Calculations on fcc Ir in Fm-3m with PBE yield a mean atomic volume of 14.5 Å^3/atom. When Ir (Fm-3m) is measured, the volume is 14.15 Å³/atom (diffraction).